crystal	space group	case	method	remark	result	measured
Au4In7Sb	Amm2, no. 38	P = 2 GPa	GGA-PBEsol	-	density of states within about 0.4 eV of the Fermi level 0.317 states/eV per atom	-
MoO6Te	Pmn21, no. 31	ε_biax = +2% in the (010) plane	GGA-PBE	doubtful	density of states within about 0.4 eV of the Fermi level 0.203 states/eV per atom	-
Cs3PtO2	P42/mnm	-	GGA-PBE	doubtful	density of states within about 0.4 eV of the Fermi level 0.739 states/eV per atom	-
L10 FePt	P4/mmm, no. 123	-	GGA-PBEsol	not the ground state	density of states within about 0.4 eV of the Fermi level 1.072 states/eV per atom; largest spin moment on one atom 2.819 μB	ordered moment 2.8 μB (for Fe, by neutron diffraction, on a bulk sample)
Au6CoSi	P4/mmm, no. 123	at the lattice parameters of CoPd6Si	GGA-PBE	-	density of states within about 0.4 eV of the Fermi level 0.650 states/eV per atom; largest spin moment on one atom 1.378 μB	-
CoCu	P-3m1, no. 164	at the lattice parameters of RhCo	GGA-PBEsol	-	density of states within about 0.4 eV of the Fermi level 0.750 states/eV per atom; largest spin moment on one atom 1.718 μB	-
TiRuNi2Si8	P2/m	-	GGA-PBEsol	-	density of states within about 0.4 eV of the Fermi level 0.329 states/eV per atom	-
NbMo5N6	P-3m1	-	GGA-PBE	-	density of states within about 0.4 eV of the Fermi level 0.471 states/eV per atom	-
AgInO	Cmme, no. 67	-	GGA-PBE	-	density of states within about 0.4 eV of the Fermi level 0.128 states/eV per atom	-
rock-salt vanadium monoxide	-	ε_biax = +3% in the (110) plane	DFT-LDA	-	density of states within about 0.4 eV of the Fermi level 0.822 states/eV per atom; largest spin moment on one atom 1.387 μB	-
Hf2N8Ti3Zr3	P2/m, no. 10	-	GGA-PBEsol	-	density of states within about 0.4 eV of the Fermi level 0.359 states/eV per atom	-
Hf2CN	Pm	+1.2% shear strain between [001] and [100]	r²SCAN	-	density of states within about 0.4 eV of the Fermi level 0.208 states/eV per atom; energy relative to the unstrained cell 1.078 meV/atom; shear stress 2.433 GPa	-
MoTe4W	P21/m, no. 11	-3.6% axial strain in the [010] direction	RPBE	-	density of states within about 0.4 eV of the Fermi level 0.312 states/eV per atom	-
NbSe8TaTi2	C2/m, no. 12	-	r²SCAN	doubtful	density of states within about 0.4 eV of the Fermi level 0.500 states/eV per atom	-
W3MoFe8	P3m1	-	GGA-PBE	doubtful	density of states within about 0.4 eV of the Fermi level 1.160 states/eV per atom; spin polarisation near the Fermi level 8.17 %; largest spin moment on one atom 1.188 μB	-
Mo3ReS4Te4	Pm	+0.8% biaxial strain in the (001) plane	r2SCAN+D3(BJ)	-	density of states within about 0.4 eV of the Fermi level 0.317 states/eV per atom; energy relative to the unstrained cell 1.709 meV/atom; mean in-plane stress, positive in tension 1.617 GPa	-
WMo2N3	P63/mmc	-	PW91	-	density of states within about 0.4 eV of the Fermi level 0.460 states/eV per atom	-
Al6C10Hf3Nb3	P3m1, no. 156	P = 10 GPa	rSCAN	-	density of states within about 0.4 eV of the Fermi level 0.197 states/eV per atom	-
Ta3W2Cr3N4	P4mm	at 6 GPa	r²SCAN	-	density of states within about 0.4 eV of the Fermi level 0.338 states/eV per atom	-
Se4SnTi	Imma, no. 74	-	GGA-PBE	-	density of states within about 0.4 eV of the Fermi level 0.350 states/eV per atom	-
Al6Cu6Lu	Immm, no. 71	ε_biax = -1.6% in the (001) plane	GGA-PBE	-	density of states within about 0.4 eV of the Fermi level 0.283 states/eV per atom; energy relative to the unstrained cell 5.959 meV/atom; mean in-plane stress, positive in tension -4.037 GPa	-
Ge4Ni3Pt	Pmc21, no. 26	-	GGA-PBE	-	density of states within about 0.4 eV of the Fermi level 0.294 states/eV per atom	-
B2SiTi5	I4/mcm, no. 140	-	DFT-LDA	-	density of states within about 0.4 eV of the Fermi level 1.279 states/eV per atom	-
Ge10SiSn	Pm, no. 6	shear strain of +0.75% between the [001] and [010] directions	GGA-PBE	-	density of states within about 0.4 eV of the Fermi level 0.052 states/eV per atom	-
Co6Ge6Mg	P6/mmm, no. 191	-	r²SCAN	-	density of states within about 0.4 eV of the Fermi level 0.488 states/eV per atom	-
As4Cl4P2Pb3	P3m1, no. 156	P = 2 GPa	rSCAN	doubtful	density of states within about 0.4 eV of the Fermi level 0.152 states/eV per atom	-
GeP8Si5	Pm, no. 6	-	PW91	-	density of states within about 0.4 eV of the Fermi level 0.133 states/eV per atom	-
HfN4Zr3	C2/m, no. 12	under uniaxial strain of +2.4% in the [100] direction, other dimensions fixed	GGA-PBEsol	-	density of states within about 0.4 eV of the Fermi level 0.325 states/eV per atom; energy relative to the unstrained cell 9.320 meV/atom; uniaxial stress, positive in tension 10.29 GPa	-
Co2Ni3Si10	Immm, no. 71	-	MS2	-	density of states within about 0.4 eV of the Fermi level 0.166 states/eV per atom	-
vanadium dioxide	I4/mmm, no. 139	magnetic ordering: ferromagnetic	TPSS	-	density of states within about 0.4 eV of the Fermi level 0.361 states/eV per atom; spin polarisation near the Fermi level 76.48 %; largest spin moment on one atom 0.987 μB	-
S8Sn2WZr	C2/m, no. 12	-	GGA-PBEsol	-	density of states within about 0.4 eV of the Fermi level 0.384 states/eV per atom	-
PdTi2Zn	P4/mmm, no. 123	at the lattice parameters of Mn2PdZn	r²SCAN	-	density of states within about 0.4 eV of the Fermi level 0.893 states/eV per atom	-